[r2SCAN+rVV10] trigonal Te in #152 (remark: without LO-TO splitting): top optical phonon = 137 cm⁻¹ [experimental value: highest zone-centre phonon 141 cm⁻¹ (Raman at room temperature)]
[DFT-PBE] Cl4 Mn1 Ni1 in #65 (remark: without LO-TO splitting): top optical phonon = 277 cm⁻¹
[AM05] Ge3 Si2 Sn1 in #119 (remark: without LO-TO splitting): top optical phonon = 386 cm⁻¹
[PET-MAD-S 1.6 (machine-learned potential)] F1 Rb2 Te2 Y1 in #65 (remark: without LO-TO splitting): top optical phonon = 192 cm⁻¹
[DFT-r2SCAN] Ni3Au in Pm-3m (remark: without LO-TO splitting): top optical phonon = 251 cm⁻¹
[DFT (LDA)] rock-salt HfO, lattice fixed to that of HfC (remark: without LO-TO splitting): top optical phonon = 327 cm⁻¹
[MACE-MPA-0 (machine-learned potential)] Ni1 Pt1 Ru1 Si6 in #44 (remark: without LO-TO splitting): top optical phonon = 351 cm⁻¹
[PBE+D3(BJ)] GaAlP2 in R3m (remark: without LO-TO splitting): top optical phonon = 447 cm⁻¹
[rVV10] 1T-TiSSe (remark: without LO-TO splitting): top optical phonon = 338 cm⁻¹
[EAM (force field)] B2 MgPd (remark: without LO-TO splitting): top optical phonon = 279 cm⁻¹
[DFT-PBEsol] LaYAl2O6 in R32, +1.2% biaxial strain in the (0001) plane (remark: without LO-TO splitting): top optical phonon = 731 cm⁻¹
[DFT-PBE] Ag1 Na1 Se1 in #129, ε_biax = -0.75% in the (001) plane (remark: doubtful: the pseudopotential, basis or grid may have caused an error; without LO-TO splitting): top optical phonon = 160 cm⁻¹